DFT results

In experiments on CoSb2O6 (P42/mnm), the ordered moment is 3.3 μB (powder, for Co, neutron diffraction). When CoSb₂O₆ (cobalt(II) antimonate) (space group P3̄1m) is calculated with B3PW91, the largest spin moment on one atom is 2.743 μB. When Hf2Pt2S3Se5 (space group P3m1) (-1% uniaxial strain along [1-100]) is calculated with rev-vdW-DF2, the energy relative to the unstrained cell is 0.881 meV/atom and the uniaxial stress, positive in tension is -1.219 GPa. We ran PET-OMat-S (machine-learned potential) on CrAl4 (space group I4/m) and found that its volume is 15 Å³/atom. We ran r2SCAN+D3(BJ) on MgSe2 (space group P-3m1) and found that its formation energy is -0.5 eV/atom. We ran rSCAN on Al₃B₂As₅ (space group Imm2) (constrained to the Ga₃B₂As₅ lattice) and found that its calculated smallest direct gap is 1.074 eV. We ran HSE06 on Sc6Co3AsP2 (space group C2) (at 10 GPa) and found that its density of states within about 0.4 eV of the Fermi level is 0.347 states/eV per atom. We ran PET-OMat-S (machine-learned potential) on LiPAsN (space group I2₁2₁2₁) and found that its volume is 14 Å³/atom. When FeBe₅ (space group F4̄3m) (uniaxial strain ε = -1.5% along [001]) is calculated with LDA, the volume is 8 Å³/atom. When Ru2RhNi2Ga5 (space group R-3m) is calculated with r²SCAN, the density is 9.882 g/cm³, the mean distance to the nearest neighbour is 2.517 Å, the lattice constant a is 4.177 Å, the lattice constant c is 25.72 Å and the mean distance from the Ga site to its first shell of neighbours is 2.716 Å. We ran HSE06 on Al₂In₃PSb₄ (space group C2) (+3% biaxial strain in (001), no Poisson relaxation) (remark: doubtful: two programs disagree under PBEsol) and found that its energy relative to the unstrained cell is 20.02 meV/atom. When Zr3NbTi2Ge4 (space group Amm2) (-1.6% biaxial strain in the (100) plane) is calculated with r²SCAN, the density of states within about 0.2 eV of the Fermi level is 0.762 states/eV per atom, the energy relative to the unstrained cell is 7.488 meV/atom and the mean in-plane stress, positive in tension is -4.211 GPa. We ran r²SCAN on GaCdGd (space group P6₃/mmc) and found that its volume is 23 Å³/atom. We ran HSE06 on half-Heusler TiNiPb (space group F-43m) and found that its calculated band gap is 0.5 eV. We ran HISS on CrBiCl₆ (space group C2) (magnetic moments in a 120° spiral) and found that its net magnetic moment is 0.0 μB/atom. We ran r²SCAN on Y3Ni4As4 (space group Immm) and found that its lattice constant a is 3.951 Å, its lattice constant b is 4.012 Å, its lattice constant c is 23.70 Å, its density is 7.083 g/cm³ and its mean distance to the nearest neighbour is 2.487 Å. We ran SG4 on Sc₆Lu₂SbAs₇ (space group Imm2) (uniaxial strain ε = -2% along [010]) and found that its calculated band gap is 0.0 eV. We ran WC on AlMo₇ (space group Fm3̄m) (remark: doubtful) and found that its density of states within about 0.2 eV of the Fermi level is 1.014 states/eV per atom. When SrPt2SiGe (space group I4mm) is calculated with MACE-MPA-0 (machine-learned potential), the bulk modulus is 75 GPa. When Ga₅In₂P₅Sb₂ (space group R3m) (pressurized to 1.5 GPa) is calculated with PBEsol, the calculated band gap is 0.0 eV. When Co₃NiSi₈ (space group Cmmm) (-2.4% biaxial strain in (001), no Poisson relaxation) is calculated with LDA, the density of states within about 0.4 eV of the Fermi level is 0.259 states/eV per atom, the energy relative to the unstrained cell is 21.38 meV/atom and the mean in-plane stress, positive in tension is -12.35 GPa. We ran PBEsol on SnSi₄C₅ (space group R3m) and found that its lowest optical phonon at the zone centre (negative if imaginary) is 100.7 cm⁻¹. When AgAuSnO2 (space group C2/c) is calculated with PBEsol, the volume is 16 Å³/atom. Measurements on unstrained LiNbO3 (R3c) find a smallest direct gap of 3.8 eV (single crystal, optical absorption). When ilmenite-type LiNbO3 (space group R-3) (+1.8% shear strain between [1-100] and [0001]) is calculated with TASK, the calculated smallest direct gap is 5.024 eV. We ran r²SCAN on Ni₃Pt₅Fe₂ (space group C2/m) (uniaxial strain ε = +2% along [010]) and found that its density of states within about 0.2 eV of the Fermi level is 0.745 states/eV per atom, its spin polarisation near the Fermi level is -55.00 % and its largest spin moment on one atom is 3.254 μB. When Y₄As₃Bi (space group Cmmm) is calculated with r²SCAN, the volume is 26 Å³/atom. We ran PBEsol on NdAuO₂ (space group R3̄m) and found that its density is 10.59 g/cm³, its mean distance to the nearest neighbour is 2.401 Å, its lattice constant a is 3.626 Å, its lattice constant c is 15.42 Å and its mean distance from the Au site to its 6 nearest neighbours is 2.596 Å. When delafossite CuLaO₂ (space group R3̄m) (-1.5% biaxial strain parallel to (112̄0)) is calculated with r2SCAN0, the calculated smallest direct gap is 5.007 eV. We ran rev-vdW-DF2 on Hf₂S₃Se (space group Pm) and found that its calculated band gap is 0.7 eV. We ran PBEsol+U on Ba3Fe3Si2TaO14 (space group P321) (spins 120° order) and found that its largest spin moment on one atom is 3.693 μB and its energy relative to the parallel start is -35.54 meV per Fe atom. When Nb₂LiKS₆ (space group R3) is calculated with PBEsol (remark: doubtful), the static dielectric constant is 43. When SrCsH₃ (space group Pm3̄m) is calculated with LDA, the volume is 21 Å³/atom. We ran HSE06 on ScKSiSe₂S₂ (space group P2₁) (constrained to the KYSiSe₂S₂ lattice) and found that its calculated band gap is 3.0 eV.